Computed values

HSE06@PBE gives Na₂SbNbO₆ in R3̄ a calculated lowest direct bandgap of 4.746 eV.
PET-OMat-S (machine-learned potential) gives WMoN₂ in P6₃/mmc (remark: without LO-TO splitting) a highest Γ-point phonon frequency of 572 cm^-1.
r²SCAN gives LaScBr₄Cl₂ in Pm (+1.5% strain applied along the [001] axis) a d_max from La to its first coordination shell of 3.592 angstrom and an average transverse strain of -0.332 %.
GGA-PBE predicts that Ti₄TaGa₄Al in C2/m (+2% strain applied along the [001] axis) has a DOS within ~0.2 eV of EF of 0.678 states/eV per atom, a ΔE vs. the undeformed cell of 2.663 meV per atom and a tension-positive uniaxial stress of 2.892 GPa.
r²SCAN gives SrNbNi₄O₈ in P4/m a max. atomic spin moment ms of 1.170 μ_B.
r²SCAN gives a 2D sheet of NbSe₂ (strained -2.4% along both in-plane axes) a work function φ of 5.63 eV.
MACE-MPA-0 (machine-learned potential) predicts that LaSn₂ in Cmce has an average volume per atom of 29.7 Å³ per atom.
GGA-PBE predicts that Ti2ZrTaSi4 in Pm has an average volume per atom of 15.7 Å³ per atom.
PET-OMat-S (machine-learned potential) predicts that Sr₂FeO₃Cl in P4/nmm (-1.5% strain applied along the [110] axis) has an average volume per atom of 16.4 Å³ per atom. In experiments on unstrained Sr2FeO3Cl (P4/nmm), the volume is 15.72 Å³/atom (diffraction).
r²SCAN predicts that anti-Ruddlesden-Popper Sr4Sb2O in I4/mmm has an average volume per atom of 30.8 Å³ per atom.
r²SCAN predicts that HfNbO₄ in R3̄m has a formation energy per atom of -3.10 eV/atom.
GGA-PBEsol predicts that Cs2CuF6 in Fm-3m (-3% biaxial strain in the (001) plane) (remark: doubtful) has an average volume per atom of 19.0 Å³ per atom. Experiment gives unstrained Cs2CuF6 (Fm-3m) a volume of 19.41 Å³/atom (diffraction).